DFT results

We ran Boltzmann equation in r2SCAN on Mg2HgTe3 (space group P3_1) (temperature: 300) and found that its isotropic average of the lattice thermal conductivity tensor at room temperature (Boltzmann transport, r2SCAN meta-GGA) is 1.25 W m⁻¹ K⁻¹, its lattice contribution to the thermal conductivity along the least conducting axis at room temperature, calculated by solving the BTE with the r²SCAN functional is 1.24 W m⁻¹ K⁻¹, its κL,max/κL,min at room temperature (r2SCAN, BTE) is 1.01 and its mean relative phonon linewidth at room temperature (BTE, r2SCAN) is 2.60 %. We ran Boltzmann equation in r2SCAN on CuNb3O8 (space group P-1) (temperature: 300) and found that its isotropic average of the lattice thermal conductivity tensor at room temperature (Boltzmann transport, r2SCAN meta-GGA) is 5.79 W m⁻¹ K⁻¹, its lattice thermal conductivity along the least conductive direction at room temperature (r2SCAN) is 2.75 W m⁻¹ K⁻¹, its r2SCAN anisotropy ratio (max/min) of the lattice thermal conductivity κL at room temperature is 2.9, its average frequency-normalised phonon broadening at room temperature at the r2SCAN level is 2.5 % and its relative coherence contribution to the lattice thermal conductivity at room temperature (BTE, r2SCAN) is 10.43 %. When wakefieldite (YVO4) (temperature: 300) is calculated with Boltzmann equation in r2SCAN, the isotropic average of the lattice thermal conductivity tensor at room temperature (Boltzmann transport, r2SCAN meta-GGA) is 9.29 W m⁻¹ K⁻¹, the lattice thermal conductivity along the least conductive direction at room temperature (r2SCAN) is 8.20 W m⁻¹ K⁻¹, the κL,max/κL,min at room temperature (r2SCAN, BTE) is 1.41, the mean relative phonon linewidth at room temperature (BTE, r2SCAN) is 1.86 % and the relative coherence contribution to the lattice thermal conductivity at room temperature (BTE, r2SCAN) is 4.89 %. In experiments on it, the thermal conductivity is 8.9 W/(m K) (in the basal plane, 295 K, quasi-one-dimensional flash method). When PtSn2O6 (space group P4_2/mnm) (temperature: 300) is calculated with Boltzmann equation in r2SCAN, the isotropic average of the lattice thermal conductivity tensor at room temperature (Boltzmann transport, r2SCAN meta-GGA) is 35.30 W m⁻¹ K⁻¹, the lattice thermal conductivity along the least conductive direction at room temperature (r2SCAN) is 29.8 W m⁻¹ K⁻¹, the κL,max/κL,min at room temperature (r2SCAN, BTE) is 1.56, the mean relative phonon linewidth at room temperature (BTE, r2SCAN) is 0.58 % and the relative coherence contribution to the lattice thermal conductivity at room temperature (BTE, r2SCAN) is 0.98 %.